DFT results

Task: estimate the PET-OMAD-S+D3(BJ) (machine-learned potential) result for trigonal ZrHf3S5Se3 (space group P3m1).
Answer: shear modulus (Hill average) 33.44 GPa, Young's modulus (Hill average) 81.15 GPa, elastic constant C11 127.8 GPa, elastic constant C12 24.39 GPa, elastic constant C13 18.08 GPa and elastic constant C33 68.29 GPa

Task: estimate the PBEsol result for Ag2FeSnS4 (space group Fmm2) (-2% biaxial strain in the (001) plane).
Answer: largest spin moment on one atom 3.011 μB, energy relative to the unstrained cell 3.420 meV/atom and mean in-plane stress, positive in tension -1.225 GPa

Q: What does LAK give for trigonal ZnHg2Sb2 (space group P3m1) (+1% (0001) biaxial strain)?
A: The density of states within about 0.2 eV of the Fermi level is 0.390 states/eV per atom.

Q: What does PET-OMat-S (machine-learned potential) give for tetragonal Ni2MnAs (space group P4/mmm)?
A: The shear modulus (Hill average) is 49.88 GPa, the Young's modulus (Hill average) is 130.1 GPa, the elastic constant C11 is 158.4 GPa, the elastic constant C12 is 61.58 GPa, the elastic constant C13 is 94.69 GPa and the elastic constant C33 is 197.4 GPa.

Task: estimate the MACE-MPA-0 (machine-learned potential) result for cubic RhIrTa6 (space group Pm-3).
Answer: bulk modulus 302 GPa

Task: estimate the r2SCAN result for orthorhombic Ag3PtNb2 (space group Pmm2).
Answer: density 11.63 g/cm³, mean distance to the nearest neighbour 2.789 Å, lattice constant a 2.804 Å, lattice constant b 4.207 Å, lattice constant c 8.524 Å and mean distance from the Ag site to its 12 nearest neighbours 2.880 Å

Q: What does optB88-vdW give for triclinic Tl4Ag4S6TeSe (space group P1)?
A: The calculated band gap is 0.0 eV.

Q: What does r2SCAN give for HfRuSi (space group Pnma)?
A: The density is 10.84 g/cm³, the mean distance to the nearest neighbour is 2.550 Å, the lattice constant a is 6.396 Å, the lattice constant b is 4.061 Å, the lattice constant c is 7.259 Å and the mean distance from the Hf site to its 16 nearest neighbours is 3.046 Å.

Q: What does BEEF-vdW give for tetragonal RhTi2 (space group I4/mmm)?
A: The density of states within about 0.2 eV of the Fermi level is 0.513 states/eV per atom and the mean Fermi velocity is 3.877 10⁵ m/s.

Task: estimate the optPBE-vdW result for trigonal SnVZrS6 (space group P3m1).
Answer: largest spin moment on one atom 1.157 μB

Q: What does r2SCAN give for anatase (titanium dioxide) (-1.5% [100] uniaxial strain)?
A: The volume is 11 Å³ per atom.
Measurements on unstrained TiO2 (I41/amd) find a volume of 11.35 Å³/atom (298 K, diffraction).

Task: estimate the PBEsol result for hexagonal InZnCe (space group P6_3/mmc) (+0.75% (11-20) biaxial strain).
Answer: volume 23 Å³ per atom